Relaxed structures from a DFT study of AlAs (F-43m) with C on 6.25% of the Al sites (1.4×10²¹ cm⁻³); periodic array of neutral dopants, at the undoped r2SCAN lattice

They can include metastable forms, forms that only their symmetry keeps from distorting, and reference structures, such as a clean host or a free molecule. Many lattices were held, and may come from another functional.

A doped cell (Al15CAs16, net moment 0.9 μB), relaxed in r2SCAN on the undoped crystal's lattice:
{"group": "I-43m", "cell": {"a": 11.357}, "sites": [["Al", "6b", 0, 0, 0.5], ["Al", "24g", 0.0021, 0.2452, 0.7548], ["As", "8c", 0.1106, 0.1106, 0.1106], ["As", "24g", 0.1238, 0.3725, 0.3725], ["C", "2a", 0, 0, 0]]}
